Calculated properties

In experiments on LiF (Fm-3m), a = 4.026 Å (cubic, 298 K, asymmetric X-ray film method).
Q: What does AM05 give for B1 LiF?
A: The cell parameter a is 4.039 Å.

Experimentally, ScCo2 (Fd-3m) has a = 6.89 Å (diffraction).
Q: What does r2SCAN+D4 give for ScCo$_2$ intermetallic in No. 227?
A: The cell parameter a is 6.874 Å.